According to r2SCAN meta-GGA, Co3NCl2I [Pm, monoclinic] has a magnetic moment of 0.7 μB/atom. At the PET-OMAD-S (machine-learned potential) level, V2AlC MAX phase [P63/mmc] (-1.5% biaxial strain in the (10-10) plane) shows a volume of 11 Å³/atom. According to DFT-LDA, NaAlSe2 [R3m] has a formation energy of -1.0 eV/atom. According to DFT (PBEsol), CsBi2F7 [Cmmm, orthorhombic] (+1.5% uniaxial strain along [001], other dimensions held) has a calculated smallest direct gap of 3.555 eV. According to PBEsol+D3, Sn2CGe [I-42d, tetragonal] has a calculated band gap of 0.0 eV. According to r2SCAN+rVV10, MoCo [Pmma, orthorhombic] has a density of states within about 0.2 eV of the Fermi level of 0.862 states/eV per atom and a mean Fermi velocity of 4.049 10⁵ m/s. According to SevenNet-l3i5 (machine-learned potential), Au2AgPd3In2 [C222, orthorhombic] has a lowest optical phonon at the zone centre (negative if imaginary) of 44.10 cm⁻¹. At the HSE06 hybrid DFT level, pyrite TiO2 shows a formation energy of -3.0 eV/atom. In experiments on TiO2 (P42/mnm), the formation enthalpy is -943.9 kJ/mol (298 K, CODATA review of thermochemical data). At the DFT (PBEsol) level, Y4CuZn [P4/mmm] shows a formation energy of -0.2 eV/atom. According to DFT (PBEsol), Y3NO3 [R-3m, rhombohedral] has a volume of 15 Å³/atom. At the r2SCAN meta-GGA level, Cs2Rb2AuBr3 [Cmmm, orthorhombic] shows a mean distance from Rb to its 6 nearest neighbours of 3.568 Å. At the r2SCAN meta-GGA level, AlB2PAs2 [Imm2, orthorhombic] shows an electron effective mass of 0.36 m_e. At the MVS level, ordered BaMg0.5Cd0.5ZnSe3 [C2/m, monoclinic] (-1.6% biaxial strain in the (010) plane) shows a calculated band gap of 2.6 eV. At the r2SCAN+SOC level, V3Mo3Al2C4 [P-3m1, trigonal] shows a formation energy of -0.3 eV/atom. At the LDA+U level, EuMoCoP2 [I-4m2, tetragonal] (on the lattice of EuFeCoP2) shows a density of states within about 0.2 eV of the Fermi level of 0.920 states/eV per atom, a spin polarisation near the Fermi level of 6.69 % and a largest spin moment on one atom of 6.689 μB. According to PET-OMAD-S (machine-learned potential), PdAu2In [I-4m2] has a lowest optical phonon at the zone centre (negative if imaginary) of 81.27 cm⁻¹.